Q: What does r²SCAN+SOC give for Sr3Pd4Sn7 [P-1, triclinic]?
A: The density of states within about 0.4 eV of the Fermi level is 0.422 states/eV per atom.

Task: estimate the EAM (force field) result for the (010) surface plane of TiW3 [Immm, orthorhombic] (slab thickness = 6.6 Å).
Answer: surface energy 2.2 J/m2

Task: estimate the r²SCAN+D3(BJ)-ATM result for the (100) surface plane of Ca2ScCu9 [C2/m, monoclinic] (slab thickness = 8.2 Å).
Answer: density of states within about 0.2 eV of the Fermi level 0.474 states/eV per atom

Task: estimate the GGA-PBEsol result for Ir substituting for Ru in Zr2RuZn [P4/mmm] (1 in 8).
Answer: substitution energy -0.4 eV

Task: estimate the SevenNet-l3i5 (machine-learned potential) result for SrNi2Ga2 [P4/nmm] (remark: without LO-TO splitting).
Answer: highest zone-center phonon frequency 212 cm-1

Q: What does HSE12s give for the (010) surface plane of Mg8Au3Bi2 [Cmmm, orthorhombic] (slab thickness = 21.9 Å)?
A: The theoretical band gap is 0.0 eV.

Q: What does HSE06@PBE give for LaSO [Cmce, orthorhombic]?
A: The theoretical band gap is 2.6 eV.
When it is measured, the optical gap is 2.56 eV (the onset of absorption within the sulphur pairs, at an unstated temperature, by diffuse reflectance, on a powder).

Task: estimate the GGA-PBEsol result for Rb3KGa4H4 [Pm, monoclinic].
Answer: volume 23 Å³/atom